Calculated properties

According to r2SCAN meta-GGA, monoclinic Ag$_2$Te$_2$Se (C2/m) has a V/N of 26 Å^3/atom.
According to MACE-MPA-0 (machine-learned potential), orthorhombic FeHf$_2$Si (Amm2) has a V/N of 17 Å^3/atom.
At the r2SCAN meta-GGA level, tetragonal AuSe (I4/m) shows a V/N of 25 Å^3/atom. As measured, AuSe (C2/m) has a volume of 23.11 Å³/atom (diffraction).
According to r2SCAN meta-GGA, Pd10CdGaAs2 (Pmmm) (-0.5% biaxial strain in the (100) plane) has a V/N of 16 Å^3/atom.
At the r2SCAN meta-GGA level, hexagonal Sc$_2$Mg$_2$O$_5$ (P6$_3$/mmc) (ε_[1$\bar{1}$00] = -4.5%, uniaxial) shows a V/N of 12 Å^3/atom.
At the SevenNet-l3i5 (machine-learned potential) level, C15 Ni$_2$Sc shows a V/N of 14 Å^3/atom. As measured, it has a volume of 13.84 Å³/atom (diffraction).
According to PET-MAD-S 1.6 (machine-learned potential), InGa3Al4N8 (P3m1) (+0.75% uniaxial strain along [0001]) has a V/N of 11 Å^3/atom.
At the r2SCAN+D3(BJ) level, C2ZnN2S2 (C2/m) (at 0.5 GPa) shows a V/N of 16 Å^3/atom.
At the r2SCAN meta-GGA level, NiGe (C2/m) (+1.5% biaxial strain in the (001) plane) shows a V/N of 14 Å^3/atom. In the lab, unstrained NiGe (Pnma) shows a volume of 13.40 Å³/atom (diffraction).
According to r2SCAN meta-GGA, trigonal Pt$_2$Si$_3$ (P$\bar{3}$m1) has a V/N of 16 Å^3/atom.
At the GGA-PBEsol level, tetragonal Ru$_8$W (I4/mmm) shows a V/N of 14 Å^3/atom.
According to HSE06 hybrid DFT, orthorhombic BeSe$_2$ (Pnnm) (2 GPa) has a V/N of 17 Å^3/atom.